When PtSb2 (Pa-3) is measured, the formation enthalpy is -159.6 kJ/mol (powder, high-temperature direct synthesis calorimetry). r²SCAN+rVV10 gives geversite (platinum diantimonide) a ΔHf of -0.53 eV/atom.
r²SCAN+rVV10 gives monoclinic MoSeTe (space group Pm) a ΔHf of -0.51 eV/atom.
r²SCAN predicts that trigonal AlGe2LaO9Sr2 (space group P3m1) has a ΔHf of -2.85 eV/atom.
r²SCAN+U predicts that monoclinic Ca3O5VYb (space group Cm) has a ΔHf of -3.02 eV/atom.
vdW-DF3-opt2 predicts that rhombohedral C3Cl2Nb2Ti2 (space group R-3m) has a ΔHf of -1.15 eV/atom.
r²SCAN predicts that Mg2TiB6 (space group P6/mmm) has a ΔHf of -0.49 eV/atom.
r²SCAN gives trigonal AgIn3La6Te14 (space group P3) a ΔHf of -1.31 eV/atom.
r²SCAN+rVV10 predicts that orthorhombic Cs3TaTe4 (space group Pnma) (ISPIN = 1) has a ΔHf of -1.04 eV/atom.
r²SCAN gives inverse perovskite NSbSr3 a ΔHf of -1.13 eV/atom.
revTPSS gives LaB3 (space group C2/c) a ΔHf of -0.56 eV/atom.
r²SCAN predicts that tetragonal AgIn5 (space group P4/mmm) has a ΔHf of 0.00 eV/atom.
r²SCAN predicts that rhombohedral Lu2PtTe (space group R-3m) has a ΔHf of -1.34 eV/atom.
r²SCAN+rVV10 predicts that AcBi2 (space group C2/m) has a ΔHf of -0.85 eV/atom.
r²SCAN gives K7BaHfNb7O24 (space group R3m) a ΔHf of -2.89 eV/atom.
r²SCAN gives orthorhombic B2CaGaHO6 (space group Pna21) a ΔHf of -2.46 eV/atom.
r²SCAN+rVV10 predicts that orthorhombic O2SnZn (space group Pca21) has a ΔHf of -1.53 eV/atom.
r²SCAN+rVV10 predicts that tetragonal Au2Cu3 (space group I4/mmm) has a ΔHf of -0.03 eV/atom.
r²SCAN gives V7O12 (space group R-3) a ΔHf of -2.66 eV/atom.
r²SCAN gives CuAuWTe4 (space group I222) a ΔHf of -0.07 eV/atom.
r²SCAN+D4 predicts that tetragonal HfMoTe2Zr (space group I4mm) has a ΔHf of -0.65 eV/atom.
r²SCAN predicts that TiNbN2 (space group R-3m) has a ΔHf of -1.54 eV/atom.
HSE06 gives Cu2ZnBSe3Br (space group Pmn21) a ΔHf of -0.41 eV/atom.
r²SCAN gives tetragonal Mn5N5Ni (space group P4/nmm) a ΔHf of -0.50 eV/atom.
GGA-PBEsol predicts that hexagonal N2TaTi (space group P63/mmc) has a ΔHf of -1.58 eV/atom.
r²SCAN+rVV10 predicts that La3RuN5 (space group Pnma) has a ΔHf of -1.04 eV/atom.
r²SCAN gives orthorhombic ZnSnN2 (zinc tin nitride) (space group Pmc21) a ΔHf of -0.08 eV/atom.
HSE06 gives orthorhombic AlIr5O24V6 (space group Imm2) a ΔHf of -1.84 eV/atom.
r²SCAN gives tetragonal GeSn2 (space group I41/amd) a ΔHf of 0.05 eV/atom.
r²SCAN gives trigonal Ba6Bi11Mg12Sb (space group P31m) a ΔHf of -0.81 eV/atom.
r²SCAN gives orthorhombic BaNb3O8 (space group Amm2) a ΔHf of -2.96 eV/atom.
Measurements on VO(PO4) (phase not stated) find a formation enthalpy of -1658.5 kJ/mol (298 K). HSE06 predicts that β-vanadium oxyphosphate has a ΔHf of -2.33 eV/atom.
r²SCAN predicts that cubic NbOsSb (space group F-43m) has a ΔHf of -0.39 eV/atom.